When cubic BaTiO3 (space group Pm-3m) is calculated with DFT-LDA, the mean atomic volume is 12.3 Å³/atom. In the lab, it shows a volume of 12.87 Å³/atom (diffraction).

We ran PBE+D3 on the chalcostibite CuSbS2(010) surface (space group Pnma, #62) (slab thickness = 9.6 Å) and found that its E_vac − E_VBM is 5.04 eV. In the lab, CuSbS2 (Pnma) shows an ionisation energy of 4.98 eV (thermally treated, after in vacuo surface cleaning, residual Na and oxide, XPS).

We ran DFT (r2SCAN) on Sn substituting for Mo (site 1 of 2) in MoTaN2 (space group P-3m1, #164) (1 out of 8) and found that its electronic DOS in a window of about ±0.4 eV centered on the Fermi energy is 0.382 states/eV per atom.

We ran DFT (PBE) on GeAs3 (space group Im-3m, #229) and found that its Hill shear modulus is 52.55 GPa and its isotropic Young's modulus in the Voigt–Reuss–Hill (VRH) scheme is 127.8 GPa.